DFT results

ScPb2NbO6 (P4/mmm) by r²SCAN -> atomic volume 13.4 Å3/atom
InB2Sb3 (P-6m2) by LDA (remark: doubtful: it includes the strain energy of another functional's geometry) -> E_form 0.61 eV atom⁻¹
K4SrSe2F2 (P4/mmm), +2.4% uniaxial strain along [001] by r2SCAN+D3(BJ) -> calculated band gap 1.63 eV
HfWSiPd (Pmmm) by GGA-PBE -> E_form -0.27 eV atom⁻¹
ordered PbHf0.5Ti0.5O3 (Pmm2) by GGA-PBEsol -> a 4.013 Å, b-axis lattice constant 7.931 Å, cell length c 4.212 Å, ρ_calc 9.126 g/cm3, mean nearest-neighbour distance 2.036 Å, shortest O–neighbor distance in the first coordination shell 1.762 Å
PdCo2Si3 (P4mm) by LDA -> ρ_calc 7.232 g/cm3, mean nearest-neighbour distance 2.309 Å, a 3.105 Å, cell length c 14.70 Å, average distance from the Co site to its 10 nearest neighbors 2.512 Å
ordered Co2Ge0.5Si0.5 (P-6m2) by CHGNet 0.3.0 (machine-learned potential) -> atomic volume 11.1 Å3/atom
Hf4In2BO (P-3m1) by GGA-PBEsol -> E_form -0.87 eV atom⁻¹
GaN (gallium nitride) (P63/mmc) by PET-MAD-S 1.6+D3(BJ) (machine-learned potential) -> E_form -0.13 eV atom⁻¹ [observed: GaN (P63mc): formation enthalpy = -160 kJ/mol, or -0.81 eV/atom (298 K, thermochemical tables)]
TaVN2 (P-6) by GGA-PBE -> E_form -1.00 eV atom⁻¹
LuAlGeO5 (Amm2), 6 GPa by AM05 -> atomic volume 11.6 Å3/atom
cubic CsHgCl3 (Pm-3m), +0.75% axial strain in the [110] direction by GGA-PBE -> ρ_calc 4.624 g/cm3, mean nearest-neighbour distance 2.922 Å, shortest Hg–neighbor distance in the first coordination shell 2.695 Å, distance from mercury to the furthest atom in its first coordination sphere 2.707 Å, avg. transverse strain ε_T -0.244 %